First-principles data

TaNb2N3 (Imm2), neutral v_Ta, 24-atom cell, from the pure elements by optB88-vdW (remark: doubtful: it includes the strain energy of another functional's geometry) => ΔE_f 3.90 eV
Hf2CSb (R-3m), Si_Sb, 1 in 7 by PBEsol => electronic DOS in a window of about ±0.4 eV centered on the Fermi energy 0.555 states/eV per atom
SrAu2Ge2 (110) surface (P4/nmm), 6.7 Å film by r2SCAN => γ_surf 0.85 J m⁻²
MnCu2Al Heusler alloy (110) surface, 8.3 Å film by optB86b-vdW => work function φ 4.69 eV
LaMnSi (P4/nmm) by PBEsol => length of lattice vector a 3.979 angstrom, cell length c 7.507 angstrom, crystallographic density D_x 6.202 g/cm3, nearest-neighbor distance averaged over all atoms 2.599 angstrom, shortest interatomic distance d_min 2.385 angstrom; vs experiment: a = 4.181 Å
TaWCr2 (P4/mmm), Hf substituting for Ta, 25% Hf by LDA => electronic DOS in a window of about ±0.4 eV centered on the Fermi energy 0.747 states/eV per atom
PtAuGa2 (Pmc21), (110) surface, 9.3 Å film by r2SCAN => γ_surf 1.02 J m⁻²
CoPtNi3 (110) surface (I4mm), 3.6 Å film by PBEsol => magnetization M 0.91 μB/atom
Sc2FeC2 (C2/m) by PBEsol => bulk modulus 143 GPa
CdGeTeO6 (P312) by HSE06 => V/N 12.0 A^3/atom
Mg2PdSn2 (001) surface (I41/amd), 14.7 Å film by r2SCAN => work function φ 4.03 eV
TiMn2S6, isolated sheet by HISS => calculated largest energy gap near the Fermi level 0.870 eV, calculated gap between the highest occupied and lowest unoccupied levels 0.870 eV, maximum atom-resolved spin moment 3.570 μ_B
zircon LuVO4 by DSH => calculated largest energy gap near the Fermi level 5.970 eV, calculated gap between the highest occupied and lowest unoccupied levels 5.970 eV; vs experiment: band gap = 3.8 eV (single crystal)
FeIrB, (100) thin film, about 8 Å thick (on the ordered crystal's own axes) by PBEsol+DMFT => largest long-lived d-shell local moment in the paramagnetic state 2.633 μ_B, instantaneous d-shell moment (maximum over sites) 2.829 μ_B
Cd2SPo (110) surface (I-42d), 8.9 Å film by HSEsol => IP 5.81 eV
ZrSnSiGeO8 (I-4m2) by HSE06 => C44 89.54 GPa, mixing energy relative to Sn2SiGeO8 and Zr2SiGeO8 in the I-4m2 structure 1.483 meV per atom, ν (Hill average) 0.308, aggregate compressional wave velocity V_P 7.857 km s⁻¹, S-wave velocity of the polycrystalline material 4.138 km s⁻¹, θ_D from the mean sound velocity 616.0 K
RuCo2Cu (100) surface (I-4m2), 5.3 Å film by HSE06 => electronic DOS in a window of about ±0.2 eV centered on the Fermi energy 0.276 states/eV per atom, DOS spin polarization near E_F -0.20 %, maximum atom-resolved spin moment 2.319 μ_B
B11 TiAu, Bi_Au, 25% Bi by HSE06 => electronic DOS in a window of about ±0.4 eV centered on the Fermi energy 0.700 states/eV per atom
MnCoPt2Ni2 (P2/m) by PET-OMat-S (machine-learned potential) => V/N 13.0 A^3/atom
Ba4Mg5Y, (110) thin film, about 12 Å thick (on the ordered crystal's own axes), with Sr for the outermost Ba by HSE06 => calculated band-gap energy 0.00 eV
LaAlGe (P63/mmc), neutral v_La (site 2 of 2), 48-atom cell, from the pure elements by PET-OMAD-S (machine-learned potential) => ΔE_f 2.60 eV
FeBi2SnO6 (P21/c), (010) surface, 12.0 Å film by HSE12s => maximum atom-resolved spin moment 3.594 μ_B
Ag2AlGaSSe3 (P1) by WC => reciprocal of the direction-averaged inverse hole effective mass 0.360 m0
NiHfAs2 (100) surface (P4/nmm), 7.6 Å film by r2SCAN => γ_surf 1.30 J m⁻²
RbCaBrI2 (P21/m), (010) surface, 6.9 Å film by HISS => calculated E_g (direct) 4.760 eV
Ca2Ga5Al3 (P-4m2), neutral v_Ca, 30-atom cell, from the pure elements by PBEsol => ΔE_f 2.40 eV
BaCdBiF (P4/nmm), (100) surface, 4.6 Å film by PBEsol => electron affinity (EA) 2.98 eV
Ti4MoC4 (I4/m), (100) surface, 6.8 Å film by r2SCAN => electronic DOS in a window of about ±0.2 eV centered on the Fermi energy 0.461 states/eV per atom
Y2Co12P7 (P-6), La_Y (15-fold site), 1 in 4 by PBEsol+DMFT => largest long-lived d-shell local moment in the paramagnetic state 0.461 μ_B, instantaneous d-shell moment (maximum over sites) 1.477 μ_B
Ba3SrNb2O9 (P-3m1), Lu_Ba (12-fold site), 1 in 9 by HSE06 => calculated largest energy gap near the Fermi level 4.175 eV, calculated gap between the highest occupied and lowest unoccupied levels 0.000 eV
Ga5PAs4 (Imm2), (100) surface, 6.0 Å film by PBEsol => γ_surf 0.77 J m⁻²
Cd2HgS3 (P1), Cu_Hg, 1 in 6 by r2SCAN => length of lattice vector a 5.851 angstrom, b lattice parameter 7.169 angstrom, cell length c 8.274 angstrom, average distance from the impurity site to the 4 nearest atoms 2.311 angstrom, per-atom volume change ΔV/V_0 -2.181 %